r²SCAN predicts that Mg2TaN3 in Cmc21 has a calculated non-polar reference's band gap of 2.34 eV. r²SCAN gives In2O(PO4) in P-1 an electron Frohlich coupling of 2.57, an electron polaron binding of 143 meV, an electron polaron mass of 1.2 m_e, a hole Frohlich coupling of 5.04, a hole polaron binding of 292 meV and a hole polaron mass of 13 m_e. r²SCAN+rVV10 gives TaNiTe5 in Cmcm a highest mode slope of 8.6 cm-1/GPa, a highest mode Gruneisen parameter of 1.14, a least Gruneisen parameter of modes from 50 cm-1 of 0.1 and a bulk modulus of 31 GPa. HSE06 + spin-orbit coupling gives CB electrons in NaCl-type CdS a Seebeck coefficient at 300 K (doping 1e+18 per cm³) of -405 μV/K, a Seebeck coefficient at 300 K (doping 1e+19 per cm³) of -214 μV/K and a Seebeck coefficient at 300 K (doping 1e+20 per cm³) of -68 μV/K. r²SCAN gives BaNd2BeO5 in P21/c a volume of 13.5 Å³/atom. Experimentally, it has a volume of 13.39 Å³/atom (diffraction). r²SCAN+U gives CaCrP2O7 in P-1 (absolute temperature 300 K) a lattice thermal conductivity of 2.3 W/(m K), an isotopically pure lattice thermal conductivity of 2.4 W/(m K), a lattice thermal conductivity in 100 nm grains of 2.0 W/(m K), a lattice thermal diffusivity of 1.0 mm²/s, an isochoric heat capacity of 2.30 MJ/(m³ K) and a heat capacity weighted anharmonic linewidth percent of frequency of 3.3. HSE predicts that C12H12N10O10S2Zn in P-1 has an electronic permittivity of 2.58, a refractive index of 1.61, a birefringence of 0.147, a reflectance below the gap of 0.054 and an electronic polarisability of 41.2 Å³ per formula unit. HSE06 + spin-orbit coupling gives positive charge carriers (holes) in Li2O2 in Immm a Seebeck coefficient at 900 K (doping 1e+18 per cm³) of 781 μV/K, a Seebeck coefficient at 900 K (doping 1e+19 per cm³) of 583 μV/K, a Seebeck coefficient at 900 K (doping 1e+20 per cm³) of 386 μV/K and a Seebeck coefficient at 900 K (doping 1e+21 per cm³) of 208 μV/K. r²SCAN predicts that CaPt3P in P4/nmm has a nearest neighbours (Pt–P) of 2.20 Å and a nearest neighbours (Ca–Pt) of 2.94 Å. r²SCAN predicts that NbMnSi in P-62m has a rms displacement along one axis at 298 K (Nb) of 0.057 Å, a rms displacement along one axis at 298 K (Mn) of 0.063 Å and a rms displacement along one axis at 298 K (Si) of 0.063 Å. r²SCAN gives Co in Fm-3m a rms displacement along one axis at 0 K (Co) of 0.038 Å. r²SCAN predicts that Pd3Te4 in Fd-3m has a resistivity rise at 300 K of 0.35 % per K, a resistivity at 77 K of 7.9 μΩ cm, a resistivity of 8nm wire along best of three axes at 300 K of 57 μΩ cm, a current weighted mean free path at 300 K of 5.1 nm, a Drude lifetime at 300 K of 9.2 fs and an electronic thermal conductivity by Wiedemann Franz at 300 K of 18 W/(m K).